How well do first-principles methods describe C8H6CrO4 (P-1)?

Volume
- calculated, r2SCAN+rVV10: 10.9 Å³/atom
- calculated, rVV10: 11.13 Å³/atom
- calculated, DFT (LDA): 10.18 Å³/atom
- experiment: 11.65 Å³/atom (137 K, diffraction)